Simulation summary

* K2PtI6 (space group P4/mnc): HSE06 hybrid DFT calculated smallest direct gap 1.49 eV [lab value: band gap 1.36 eV (powder)]
* RaSrAt4 (space group P21/m): r²SCAN+rVV10 calculated smallest direct gap 3.21 eV